DFT results

When InLuBa2Se5 [Cmc21] is calculated with r2SCAN+rVV10, the heat of formation is -1.9 eV atom⁻¹. We ran DFT (r2SCAN) on ScNbO4 [P-421m] and found that its magnetization M is 0.0 μB per atom. When GaAuGd [Pnma] is calculated with DFT (r2SCAN), the magnetization M is 0.0 μB per atom. We ran r2SCAN+rVV10 on CoS2 [P-3m1] and found that its cell volume per atom is 15 Å^3/atom. In the lab, CoS2 (Pa-3) shows a volume of 14.16 Å³/atom (295 K, diffraction). We ran r2SCAN+rVV10 on ThZrCl8 [I-4m2] and found that its calculated energy gap is 3.2 eV. When LaPt2Au3 [P6/mmm] (no spin) is calculated with DFT (r2SCAN), the bulk modulus B0 is 149 GPa. We ran PBEsol+DMFT at 600 K, paramagnetic on VCrRb2Cl6 [I4/m] (double counting: following, kelvin: 600) and found that its largest long-lived local moment along one axis in paramagnetic DMFT is 3.9 μ_B and its largest DMFT instantaneous local moment m_inst along the spin quantisation axis is 3.97 μ_B. We ran PBEsol+DMFT at 600 K with a fixed double counting, paramagnetic on Rh2NaH7 [Cmmm] (double counting: fixed, kelvin: 600) and found that its Eg (DMFT, paramagnetic) is 0.0 eV, its ratio of the DMFT effective mass to the band mass is 1.1, its Sommerfeld coefficient γ per formula unit from DMFT is 3.2 mJ/(mol K²), its largest long-lived local moment along one axis in paramagnetic DMFT is 0.1 μ_B and its largest DMFT instantaneous local moment m_inst along the spin quantisation axis is 1.12 μ_B.